* Al2In2PAsSb2 [Cm, monoclinic], -1% uniaxial strain parallel to [100]: GGA-PBEsol volume 27.6 Å³/atom
* Rb2La2SSe3 [P3m1, trigonal]: r²SCAN volume 33.4 Å³/atom
* NaLiAl2O4 [R-3m, rhombohedral], superlattice, 2/2 stacking: GGA-PBEsol volume 8.8 Å³/atom
* orthorhombic lanthanum orthotantalate: MACE-MPA-0 (machine-learned potential) volume 14.1 Å³/atom; vs expt.: volume 13.70 Å³/atom (diffraction)
* lithium bisulfide (LiSH) [Ama2, orthorhombic]: MACE-MPA-0 (machine-learned potential) volume 15.9 Å³/atom; vs expt.: volume 15.90 Å³/atom (diffraction)
* InGa2NAs2 [Imm2, orthorhombic]: r²SCAN+SOC volume 20.0 Å³/atom
* Fe3Si [Fm-3m], -2.4% uniaxial strain along [001]: HISS (remark: doubtful) volume 12.2 Å³/atom; vs expt.: unstrained Fe3Si (Fm-3m): volume 11.24 Å³/atom (diffraction)
* GeSi7C8 [F-43m, cubic]: GGA-PBEsol volume 10.5 Å³/atom
* LaSeAt [R-3m]: HSE06+D3(BJ) volume 36.6 Å³/atom
* YGaAl2N4 [Pmm2, orthorhombic], +1.2% uniaxial strain parallel to [010]: r²SCAN volume 12.3 Å³/atom
* Hg3S2Te [Imm2]: GGA-PBEsol volume 28.1 Å³/atom
* BaGa4Zn3 [P4/mmm]: AM05 volume 19.8 Å³/atom
* KRbNa2S2 [P4mm, tetragonal]: HSE volume 27.1 Å³/atom
* GaBrI2 [P-1], at 4 GPa: r²SCAN+D3(BJ) volume 31.0 Å³/atom
* Cu3S [Cmcm, orthorhombic]: BEEF-vdW (remark: doubtful: it relaxed to a cell whose proportions differ from the given one's by over 8%) volume 14.3 Å³/atom
* Ta3W6NbMo2 [Immm, orthorhombic]: GGA-PBEsol volume 16.1 Å³/atom